Simulation summary

Within SevenNet-0 (machine-learned potential), wurtzite ZnS (P63mc, no. 186) is found to have an average volume per atom of 20.3 Å3/atom. In experiments on it, the volume is 19.81 Å³/atom (diffraction).

Within DFT (PBEsol), a Pb-for-Sc substitution in rhombohedral ScIn2AlO6 (R3, no. 146) (1 out of 4) is found to have a largest atomic spin magnetic moment of 0.196 μB.

Within PBE+D3(BJ), a Nb-for-Hf substitution (site 2 of 3) in triclinic Hf3ZrS7Se (P1, no. 1) (1 out of 6) is found to have a length of lattice vector a of 3.597 Å, a lattice constant b of 6.229 Å, a unit-cell parameter c of 12.12 Å, a mean dopant–neighbour distance over the 6 closest atoms of 2.501 Å and a change in average atomic volume of -2.028 %.

Within DFT (PBEsol), orthorhombic HfTiNbN3 (Imm2, no. 44) is found to have an enthalpy of formation of -1.71 eV per atom.

A neutral N vacancy defect in tetragonal TiVCN (P4/mmm, no. 123) (32-atom simulation cell, with respect to the elemental phases) was studied in rev-vdW-DF2 (remark: doubtful: it includes the strain energy of another functional's geometry), where its ΔEf equals 2.65 eV.

Within DFT (PBEsol), a (100)-oriented tetragonal RbMnSb surface (P4/nmm, no. 129) (9.2 Å thick) (remark: not the ground state) is found to have an E_surf of 0.41 J/m^2.

orthorhombic PtPdSi2 (Pmn21, no. 31) was studied in PET-OMat-S (machine-learned potential) (remark: without LO-TO splitting), where its highest Γ-point phonon frequency equals 395 cm-1.

A sheet of monoclinic SnGeSeTe (Pm, no. 6) (1 layer thick) was studied in HSE06@PBE (remark: doubtful), where its conduction band minimum below the vacuum level equals 3.94 eV.

Within DFT (r2SCAN), a (001)-oriented tetragonal AuO2 surface (I41/amd, no. 141) (9.5 Å thick) is found to have a calculated energy gap of 0.00 eV.

Within SevenNet-0 (machine-learned potential), a neutral Al vacancy defect in orthorhombic MgAlB4 (Immm, no. 71) (24-atom simulation cell, with respect to the elemental phases) is found to have a ΔEf of 1.15 eV.

Within r2SCAN+rVV10, Al2GaB3N3P3 (P-62m) is found to have an average volume per atom of 15.0 Å3/atom.

A neutral Se-on-S antisite (next to 4 Zn) in CdZnSSe (P3m1) (32-atom cell, from the pure elements) was studied in DFT (PBE), where its ΔEf equals 0.04 eV.

a (001)-oriented scheelite LuVO4 surface (8.2 Å thick) was studied in vdW-DF2, where its conduction band minimum below the vacuum level equals 5.10 eV.

trigonal GeSi2C2Sn (P3m1, no. 156) was studied in DFT (r2SCAN), where its density of states within about 0.4 eV of the Fermi energy equals 0.089 states/eV per atom.

A Ga-for-Ge substitution in tetragonal CeNi2Ge2 (I4/mmm, no. 139) (25% Ga-doped) was studied in DFT (PBEsol), where its length of lattice vector a equals 4.096 Å, its unit-cell parameter c equals 9.641 Å, its mean dopant–neighbour distance over the 5 closest atoms equals 2.405 Å and its change in average atomic volume equals 0.597 %.

Within DFT (LDA), trigonal ordered In0.5Ga0.5Se (P-3m1, no. 164) is found to have a C13 of 11.75 GPa, a C33 of 34.93 GPa, a C44 of 7.90 GPa and a Poisson's ratio (Voigt–Reuss–Hill average) of 0.272.